DFT results

Crystal & Symmetry & Case & Method & Remark & Result & lab value \\
\hline
SnPtS2Se2 & P2/m & - & GLLB-SC & - & hole conductivity effective mass (directional harmonic mean) 0.537 m_0 & - \\
tetragonal Co$_6$NbTa & #123 & - & PBE & - & a-axis length 3.632 angstrom; lattice constant c 7.262 angstrom & - \\
cubic InAl$_3$P$_4$ & #215 & - & PBE+D3(BJ) & - & computed band gap 1.79 eV & - \\
monoclinic PtSn$_2$S$_2$Se$_4$ & #8 & - & vdW-DF-cx & doubtful: the gap is so narrow that the bands may be inverted & hole conductivity effective mass (directional harmonic mean) 0.460 m_0 & - \\
In5GaN6 & P31m & - & PBEsol & - & ρ 6.838 g/cm3; mean distance to the closest neighbouring atom 2.067 angstrom; a-axis length 6.025 angstrom; lattice constant c 5.623 angstrom; average nearest-neighbor distance around In (CN = 4) 2.158 angstrom; average nearest-neighbor distance around Ga (CN = 4) 1.965 angstrom & - \\
corundum-type In$_2$O$_3$ (0001) surface & - & 9.7 Å thick film & PBEsol & - & E$_{vac}$ − E$_{CBM}$ 5.17 eV & In2O3 (Ia-3): electron affinity 4.5 eV \\
cubic Ti$_2$Ni & #225 & neutral B interstitial defect, in the nickel-rich limit, using a cell of 24 atoms & PBEsol & - & ΔE$_f$ -0.95 eV & - \\
cubic SiSn (110) surface & #216 & d$_{slab}$ = 4.3 Å, hydrogen termination & RPBE & - & VBM depth below vacuum 4.88 eV & - \\
wurtzite AlN & P63mc & (10-10) surface, 16.1 Å film & PBE+D3(BJ) & - & VBM depth below vacuum 5.59 eV & AlN (P63mc): ionisation energy 9.5 eV (air-exposed epitaxial film, unchanged after sputter and anneal, synchrotron ARUPS) \\
CuRh2Se4 & I41/amd & Bi substituting for Se, 1 in 16 & r2SCAN & - & energy of substitution 0.90 eV & - \\
orthorhombic Bi$_2$Pd$_2$RbCs$_3$As$_2$ & #38 & - & PBE & - & electron effective mass 0.25 m_0 & - \\
hexagonal Nb$_5$TaN$_6$ & #174 & - & PBE & doubtful: it includes the strain energy of another functional's geometry & formation energy per atom -1.17 eV atom⁻¹ & - \\
bct Si & #139 & - & PET-OMat-S (machine-learned potential) & - & volume per atom 21.6 A^3/atom & Si (Fd-3m): volume 20.02 Å³/atom (298 K, diffraction) \\
trigonal Bi$_2$Pb$_2$Te$_5$ & #164 & neutral Pb self-interstitial, 36-atom supercell, referenced to the pure elements & r2SCAN & doubtful: it includes the strain energy of another functional's geometry & ΔE$_f$ 0.34 eV & - \\
monoclinic Hf$_5$Sr & #10 & - & PET-OMat-S (machine-learned potential) & - & volume per atom 25.2 A^3/atom & - \\
trigonal GaInSc$_3$Zr & #156 & - & MACE-MPA-0 (machine-learned potential) & - & polycrystalline shear modulus in the Voigt-Reuss-Hill approximation 40.24 GPa; aggregate Young's modulus Y (VRH) 101.6 GPa; maximum zone-centre vibrational frequency of the computational cell 232.8 1/cm; mixing energy relative to Sc$_4$InGa and Zr$_4$InGa in the P$\bar{6}$m2 structure 7.531 meV/atom & - \\